HfTa2NbN4 [#187], +1.2% (0001) biaxial strain | PET-OMat-S (machine-learned potential) | strain energy 5.914 meV per atom | average in-plane normal stress (+ tensile, − compressive) 7.066 GPa
MnFeGaAs [P21], +0.75% biaxial strain in the (010) plane | r2SCAN | density of states N(E) averaged over approximately EF ± 0.2 eV 0.531 states/eV per atom | electron spin polarization in an energy window around EF -14.55 % | highest spin moment of any atom 2.581 μ_B
Ga2AlPAs2 [#119] | PBEsol | E_form -0.38 eV/atom
VSe2, 2D sheet | r2SCAN (remark: doubtful) | workfunction 5.14 eV
BaFe2P2 [#139], -3% (100) biaxial strain | PET-OMat-S (machine-learned potential) | strain energy 18.88 meV per atom | average in-plane normal stress (+ tensile, − compressive) -5.837 GPa
GePb4C [#156] | optB88-vdW | E_form 0.54 eV/atom
Fe3Ni3C2 [#5], uniaxially strained by -4.5% along [001], zero transverse strain | PBEsol | density of states N(E) averaged over approximately EF ± 0.2 eV 0.805 states/eV per atom | electron spin polarization in an energy window around EF -29.47 % | highest spin moment of any atom 1.729 μ_B | strain energy 23.36 meV per atom | uniaxial stress (+ tensile, − compressive) -17.26 GPa
ScYAl2O6 [#164], -3% (0001) biaxial strain | GLLB-SC | orientationally averaged effective hole mass (harmonic average) 1.558 mₑ
MoSSe, 2D sheet | PBEsol (remark: doubtful) | electron affinity (EA) 4.32 eV
ordered MoS1.5Se0.5 [#156], -3% (0001) biaxial strain | PET-OMAD-S+D3(BJ) (machine-learned potential) | V/N 16.1 A^3/atom
ordered AlAs0.6Sb0.4 [#44], same cell size and shape as Ga5As3Sb2 | PBE | electron effective mass 0.35 mₑ
fergusonite YNbO4, uniaxially strained by +2.25% along [001] | vdW-DF (remark: doubtful: this method may have relaxed the cell to another structure than the given one) | V/N 13.1 A^3/atom [experiment: unstrained YNbO4 (C2/c): volume = 12.22 Å³/atom (diffraction)]
Cu2MnGaSe4 [#82], uniaxially strained by +1% along [001] | MACE-MPA-0 (machine-learned potential) | strain energy 0.217 meV per atom | uniaxial stress (+ tensile, − compressive) 0.307 GPa
In3GaN4 [Cm], -2.4% biaxial strain in the (001) plane | PBE | V/N 14.5 A^3/atom
InBNSb [#160], uniaxially strained by -0.75% along [11-20] | PBEsol | density of states N(E) averaged over approximately EF ± 0.2 eV 0.126 states/eV per atom | strain energy 0.434 meV per atom | uniaxial stress (+ tensile, − compressive) -1.116 GPa
ZrTiVN3 [#164], P-3m1-ordered, unlike-pair fraction 33% | PBE | density of states N(E) averaged over approximately EF ± 0.4 eV 0.559 states/eV per atom | relative energy vs. P3m1 ordering 0.685 meV per atom
ilmenite CdSnO3 | PBEsol (remark: doubtful) | orientationally averaged effective hole mass (harmonic average) 2.506 mₑ
NaCl-type SnSb, uniaxially strained by +0.5% along [001] | MACE-MPA-0 (machine-learned potential) (remark: without LO-TO splitting) | highest Γ-point phonon frequency 57 1/cm
HfZrSi2O8 [#119], uniaxially strained by -0.8% along [100] | HSE06@PBE | calculated Eg^dir 7.451 eV
H4MgCdO4, 2D sheet, +2% in-plane biaxial strain | PBEsol | strain energy 3.121 meV per atom | mean in-plane 2D stress (positive = tensile) 1.498 N/m
LaYAlGaO6 [#146] | PBE | calculated Eg^dir 4.559 eV
ordered Mg0.25Zn0.75O [#156], (10-10) plane strained biaxially by -1.5%, remaining dimensions unchanged | PBEsol | average nearest-neighbor distance ⟨dNN⟩ 1.953 angstrom | smallest first-neighbour distance of oxygen 1.940 angstrom | maximum distance from O to its first-shell neighbors 1.970 angstrom
W2MoSi6 [#21] | PET-OMAD-S (machine-learned potential) | wavenumber of the lowest-lying optical phonon at the Brillouin zone centre (negative if imaginary) 145.1 1/cm
MgSn2O5 [Cmcm] | PBEsol | calculated density 5.412 g/cm3 | average nearest-neighbor distance ⟨dNN⟩ 2.022 angstrom | unit-cell parameter a 3.955 angstrom | unit-cell parameter b 10.37 angstrom | c lattice constant 10.22 angstrom | mean distance between the tin site and the 6 closest atoms 2.087 angstrom
ZnSiN2 [#160], -2.4% (0001) biaxial strain | PET-OMat-S+D3(BJ) (machine-learned potential) | V/N 10.1 A^3/atom
MgZnO2 [P-6m2], +1.6% uniaxial strain along [0001] | PBEsol | unit-cell parameter a 3.459 angstrom | c lattice constant 4.350 angstrom | calculated density 4.483 g/cm3 | average nearest-neighbor distance ⟨dNN⟩ 1.997 angstrom | smallest first-neighbour distance of oxygen 1.997 angstrom | maximum distance from O to its first-shell neighbors 2.175 angstrom
MgSO [R3m], +0.8% biaxial strain in the (0001) plane | optB86b-vdW | strain energy 0.735 meV per atom | average in-plane normal stress (+ tensile, − compressive) 1.208 GPa
WNbCo6 [#123] | r2SCAN+rVV10 (remark: doubtful: it includes the strain energy of another functional's geometry) | E_form 0.05 eV/atom
TiSSe [P3m1] | PBE+D3(BJ) | density of states N(E) averaged over approximately EF ± 0.2 eV 0.249 states/eV per atom | average band velocity magnitude at EF 3.663 10⁵ m/s
WReS4 [P-3m1] | SCAN (remark: doubtful) | density of states N(E) averaged over approximately EF ± 0.4 eV 0.413 states/eV per atom
MgZn2O3 [Imm2], -0.8% biaxial strain in the (001) plane | LDA | strain energy 0.432 meV per atom | average in-plane normal stress (+ tensile, − compressive) -0.758 GPa
Ti3SeS2 [P-6m2], +0.5% uniaxial strain along [0001] | PBE | strain energy 0.259 meV per atom | uniaxial stress (+ tensile, − compressive) 1.223 GPa